Computed values

orthorhombic YLaO2I2 (Imma, No. 74), two-dimensional (2D) nanosheet, 2L; LDA; electron affinity 3.1 eV
tetragonal Ga2InPSb2 (I-4m2, No. 119), (100)-oriented surface, 8.5 Å thick film; PBEsol; electron affinity 4.3 eV
orthorhombic ordered W0.5Mo0.5Si2 (Cmme, No. 67), (110)-oriented surface, 7.8 Å thick film; PBEsol; work function 4.9 eV
tetragonal CuHfGe (I4/mmm, No. 139), (001)-oriented surface, 6.7 Å thick film; PBEsol; work function 3.7 eV
cubic Co4Mo3VSi4 (P-43m, No. 215); PET-OMat-S (machine-learned potential); bulk modulus 191 GPa
rhombohedral ordered GaP0.4As0.6 (R3m, No. 160); PBE; theoretical smallest direct gap 0.852 eV [experiment: GaP0.4As0.6 (alloy, F-43m): band gap = 1.91 eV (300 K)]
tetragonal BiSi2TaO8 (I-4m2, No. 119), (100)-oriented surface, 6.9 Å thick film; HSE06@PBE; theoretical smallest direct gap 4.236 eV
NiSi, (001) slab, t ≈ 8 Å, outermost Si atoms replaced with Ge; LDA; density of states within about 0.2 eV of the Fermi level 0.405 states/eV per atom
orthorhombic ordered W0.75Mo0.25Si2 (Immm, No. 71); PBE; density of states within about 0.4 eV of the Fermi level 0.135 states/eV per atom
orthorhombic Ti6NbTaSi8 (Fmmm, No. 69); r2SCAN; density of states within about 0.4 eV of the Fermi level 0.541 states/eV per atom
rhombohedral AgCo (R-3m, No. 166), (11-20)-oriented surface, 8.0 Å thick film; PBEsol; density of states within about 0.2 eV of the Fermi level 1.146 states/eV per atom; spin polarisation near the Fermi level -67.85 %; largest spin moment on one atom 1.818 μB
trigonal MoWS2Te2 (P3m1, No. 156), indium-on-molybdenum substitution (In_Mo) (next to 6 Te), In doping level: 25%; PBE+D3(BJ); mean distance from the doped site to its 6 nearest neighbours 3.288 Å; change in volume per atom 3.159 %
monoclinic SnTiZrPb3O9 (Pm, No. 6); MACE-MPA-0 (machine-learned potential); highest zone-centre vibration of the computed cell 792.0 cm⁻¹; energy of mixing from Pb3ZrTi2O9 and Pb3ZrSn2O9 in the Pm structure 1.135 meV/atom
trigonal AlGa2P3 (P3m1, No. 156), neutral vacancy on the phosphorus sublattice (V_P) (next to 3 Al and 1 Ga), relative to the pure elements, supercell of 24 atoms; PBEsol+D3 (remark: doubtful: it includes the strain energy of another functional's geometry); formation energy 4.0 eV
orthorhombic PbSnGe2 (Pmn21, No. 31), (100)-oriented surface, 8.8 Å thick film; PBEsol; theoretical band gap 0.0 eV
L21 FeRu2Si, (110)-oriented surface, 6.3 Å thick film; PBE; surface energy 2.2 J/m2